body-centered cubic metallic lithium / SevenNet-0 (machine-learned potential) / volume: 20.1 Å³ per atom [experimental value: volume = 21.61 Å³/atom (293 K, diffraction)]
D019 GaTi3, +1.5% biaxial strain parallel to (0001) / PET-OMat-S (machine-learned potential) / volume: 16.6 Å³ per atom [experimental value: unstrained GaTi3 (P63/mmc): volume = 16.54 Å³/atom (diffraction)]
ordered In0.25Ga0.75P (space group P-4m2) / PBEsol / volume: 21.3 Å³ per atom
LuYO3 (space group P3m1), -3% (0001) biaxial strain, out-of-plane dimension fixed / r2SCAN (remark: doubtful) / mean electron effective mass: 0.81 electron masses
Se5Te (space group C2), -1.5% biaxial strain parallel to (010) / SevenNet-l3i5+D3(BJ) (machine-learned potential) / energy relative to the unstrained cell: 1.746 meV/atom / mean in-plane stress, positive in tension: -0.709 GPa
1T-tin(IV) selenide / LDA / lowest optical phonon at the zone centre (negative if imaginary): 129.4 cm⁻¹
boron nitride (space group Fmm2), +1.2% [100] uniaxial strain / LDA / hole mass (harmonic mean over directions): 0.902 m_e / energy relative to the unstrained cell: 3.312 meV/atom / uniaxial stress, positive in tension: 9.948 GPa
InGaSb2 (space group Cm), P1 order / MACE-MPA-0 (machine-learned potential) / elastic Debye temperature: 205.8 K
nickel monoaluminide (space group P213), at the lattice parameters of PtAl / PW91 / density of states within about 0.2 eV of the Fermi level: 0.388 states/eV per atom
InCuAgRh (space group Pmmm) / SevenNet-0 (machine-learned potential) (remark: without LO-TO splitting) / highest zone-center phonon frequency: 187 cm⁻¹
rhombohedral barium titanium oxide / PBEsol / calculated smallest direct gap: 2.642 eV [experimental value: BaTiO3 (tetragonal, P4mm): smallest direct gap = 3.13 eV (single crystal, 298 K, from k^2 extrapolation, optical absorption edge)]
monostrontium ruthenate (space group I4/mcm), +0.75% biaxial strain parallel to (001) / PW91 / net magnetic moment: 0.32 μB per atom [experimental value: unstrained SrRuO3 (orthorhombic distorted perovskite (GdFeO3 type), Pnma): saturation moment per atom = 0.28 μB (high-field magnetization)]
Ca2Li2AsSb (space group P4mm) / PET-OMat-S (machine-learned potential) / formation energy: -0.65 eV per atom
beta-Cu2BaS2 / GW (G0W0@PBE) / calculated smallest direct gap: 0.909 eV [experimental value: Cu2BaS2 (α, Pnma): band gap = 2.3 eV]
ZrVCl6 (space group Fm-3m) / PBE (remark: not the ground state; doubtful) / mean electron effective mass: 0.73 electron masses
MoWS2Se2 (space group P-6m2), -1% biaxial strain parallel to (0001) / GFN1-xTB (tight binding) / calculated band gap: 1.42 eV [experimental value: MoWS2Se2 (alloy, P63/mmc): optical gap = 1.74 eV (nanostructure, UV-Vis absorbance)]